Calculated properties

We ran HISS on a (101)-oriented slab of Nb4CrSi3 (~9 Å thick, outermost Nb replaced by Ta) and found that its calculated band-gap energy is 0.0 eV. When tetragonal CsO4I (I4_1/amd) is calculated with HSE06 hybrid DFT, the calculated band-gap energy is 4.7 eV. When orthorhombic ordered Sn0.5Ge0.5S0.5Se0.5(100) surface (Pmmn) (9.9 Å thick film) is calculated with HISS, the calculated band-gap energy is 0.0 eV. When tetragonal Ni4Cu3Al(100) surface (I4/mmm) (9.0 Å thick film) is calculated with HSE06 hybrid DFT, the calculated band-gap energy is 0.0 eV. We ran DFT (PBEsol) on tetragonal ordered ZrIn0.5Al0.5(100) surface (I-4m2) (10.4 Å thick film) and found that its calculated band-gap energy is 0.0 eV. When L10 TiIr is calculated with HSE06 hybrid DFT, the calculated band-gap energy is 0.0 eV. When TiIr (phase not stated) is measured, the band gap is 0 eV (a metal, no gap). We ran PBEsol+DMFT on the (11-20) surface of KCrSeTe (R3m) (7.9 Å film) and found that its calculated band-gap energy is 0.0 eV. When tetragonal ordered Cs0.5Rb0.5BrF(100) surface (I4mm) (10.4 Å thick film) is calculated with HSE06 hybrid DFT, the calculated band-gap energy is 3.4 eV. We ran HISS+SOC on monoclinic ordered TaPtSi0.25Ge0.75 (Pm) and found that its calculated band-gap energy is 0.0 eV. When a (111) film of Mn3Sb (about 9 Å thick, with Rh for the outermost Mn) is calculated with DFT (PBEsol), the calculated band-gap energy is 0.0 eV. We ran r2SCAN meta-GGA on tetragonal mercury telluride (HgTe) (P4_2/mnm) and found that its calculated band-gap energy is 0.0 eV. As measured, HgTe (F-43m) has a band gap of 0 eV (a semimetal, at an unstated temperature). We ran TASK on trigonal SrMg2H6(11-20) surface (P-31m) (10.2 Å thick film) (remark: doubtful: the cells may differ in a second way, such as a distortion that only some of them made, so their differences needn't come from the stated change) and found that its calculated band-gap energy is 4.8 eV. When rhombohedral Co3Ga2Al2(0001) surface (R-3m) (12.8 Å thick film) is calculated with DFT-LDA, the calculated band-gap energy is 0.0 eV. We ran DFT (PBEsol) on hexagonal Fe3Al2Si(10-10) surface (P6_3/mmc) (8.3 Å thick film) and found that its calculated band-gap energy is 0.0 eV. We ran r2SCAN meta-GGA on the (11-20) surface of YZr2N3 (P-3m1) (9.8 Å film) and found that its calculated band-gap energy is 0.0 eV. We ran r2SCAN meta-GGA on tetragonal potassium perruthenate (KRuO4) (I4_1/a) and found that its calculated band-gap energy is 0.0 eV.